First-principles data

Q: What does rev-vdW-DF2 give for AsSCl (space group P3m1)?
A: The density ρ is 3.516 g cm⁻³, the mean NN distance is 2.560 Å, the unit-cell edge length a is 3.620 Å, the c is 5.927 Å and the average nearest-neighbor distance at the 6-coordinate As site is 2.596 Å.

Q: What does PET-OMAD-S (machine-learned potential) give for WVSi₂ (space group #99)?
A: The incompressibility is 205 GPa.

Q: What does MACE-MPA-0 (machine-learned potential) give for Li₂TlSb (space group #225)?
A: The E_form is -0.41 eV per atom.

Task: estimate the BEEF-vdW result for YPdCdGe₂ (space group #119).
Answer: volume per atom 20.2 Å³/atom

Task: estimate the DFT (LDA) result for CdZnPb2Sb4 (space group I-4).
Answer: electronic density of states near the Fermi level (within about 0.2 eV) 0.092 states/eV per atom

Q: What does DFT (r2SCAN) give for LaZn₂GaAl (space group #44)?
A: The volume per atom is 19.6 Å³/atom.

Task: estimate the PET-OMat-S+D3(BJ) (machine-learned potential) result for CsMgSb (space group P4/nmm).
Answer: volume per atom 35.2 Å³/atom

Task: estimate the vdW-DF-cx result for chalcopyrite CuInS₂ (space group #122) (+3% equibiaxial strain in (001), other strain components zero).
Answer: strain energy per atom 17.29 meV/atom and direction-averaged in-plane stress σip (positive for tension) 3.858 GPa

Task: estimate the DFT (r2SCAN) result for La₂AsTe (space group #166) (-0.5% (112̄0) biaxial strain) (remark: without LO-TO splitting).
Answer: highest Γ-point phonon frequency 173 cm^-1

Q: What does hybrid DFT (HSE06) give for CaReF₆ (space group #148) (-2% (112̄0) biaxial strain)?
A: The total magnetic moment per atom is 0.38 μ_B/atom.

Q: What does SOGGA give for Ag₂ZnSnTe₄ (space group #82)?
A: The volume per atom is 30.7 Å³/atom.

Q: What does DFT (PBEsol) give for calcite-type MgCO₃ (under 5 GPa pressure)?
A: The volume per atom is 8.9 Å³/atom.
Experiment gives MgCO3 (R-3c) at ambient pressure a volume of 9.31 Å³/atom (diffraction).

Q: What does hybrid DFT (HSE06) give for Pb₃SnS₄ (space group #12)?
A: The computed energy gap is 0.60 eV.

Q: What does CAM-B3LYP give for Ba2AgAuO4 (space group C2/m)?
A: The computed lowest direct bandgap is 5.882 eV, the arithmetic mean of the Voigt and Reuss shear moduli is 26.08 GPa, the Young's modulus (Voigt–Reuss–Hill average) is 70.58 GPa, the isotropic Poisson ratio (VRH) is 0.353, the longitudinal sound velocity vl (polycrystalline) is 3.945 km s⁻¹ and the vt (polycrystal) is 1.879 km s⁻¹.

Task: estimate the r2SCAN+D3(BJ) result for MgVI₄ (space group #166) (+2.4% [112̄0] uniaxial strain).
Answer: computed energy gap 2.09 eV

Task: estimate the PET-OMat-S (machine-learned potential) result for ordered Mg₀.₂Zn₀.₈Se₀.₄Te₀.₆ (space group #160).
Answer: incompressibility 43 GPa